compound  space group  functional  remark  total magnetic moment per atom [μB/atom]  experiment
Heusler Co$_2$VGa  -  revPBE+D3  -  0.50  saturation moment per atom 0.487 μB (L2_1)
Er-211 (BaEr$_2$CuO$_5$)  -  r²SCAN+D3  in its own antiferromagnetic order; 4f moments left out  0.00  -
MnSO$_4$  Cmcm, orthorhombic  revPBE+D3  D3 may have made this false; in its own antiferromagnetic order  0.00  -
trippkeite CuAs$_2$O$_4$  -  r²SCANh  -  0.14  net moment 0.15 μB/atom (at 1.85 K, by SQUID magnetometry, on randomly oriented crystals)
CePt  Cmcm, orthorhombic  r²SCAN0  in its own antiferromagnetic order  0.00  -
theta-Fe4Al13  C2/m  DFT (r2SCAN)  in its own antiferromagnetic order  0.00  -
1T-TiTe2  P-3m1  BLYP  it relaxed far from the starting structure  0.00  -
orthopyroxene-type MnGeO$_3$  -  r²SCAN+U  in its own antiferromagnetic order  0.00  -
FeB-type LaSi  -  r²SCANh  -  0.24  -
skutterudite CeRu4Sb12  -  r²SCAN+D3  in its own antiferromagnetic order  0.00  -
C15 HfZn2  Fd-3m  hybrid DFT (HSE06)  -  0.41  -
C15 TaV$_2$  -  SCAN  -  0.00  -
TiOCl  Pmmn, orthorhombic  HSE06+D3  in its own antiferromagnetic order  0.00  -
L21 Ni$_2$VGa  -  r²SCANh  -  0.18  -
CrBr3  R-3  DFT (LDA)  -  0.75  saturation moment per atom 0.75 μB (layered rhombohedral, magnetization)
Sc2Al  P63/mmc  RPBE  -  0.00  -
LiCrGe2O6  P21/c  HSEsol  -  0.30  -
KOs2O6  Fd-3m  RPBE  -  0.00  -
Mn$_3$Sn  P6$_3$/mmc, hexagonal  DFT (r2SCAN)  -  0.98  -
hexagonal FeGe  -  LAK  -  1.29  FeGe (cubic B20, P213): saturation moment per atom 0.5 μB
CsGdZnTe$_3$  Cmcm, orthorhombic  LAK  in its own antiferromagnetic order  0.00  -
BaCoF$_4$  Cmc2$_1$, orthorhombic  PBE+D3  in its own antiferromagnetic order  0.00  -
B2 TiNi  Pm-3m  BLYP  -  0.00  -
B2 YIr  Pm-3m  r²SCANh  in its own antiferromagnetic order  0.00  -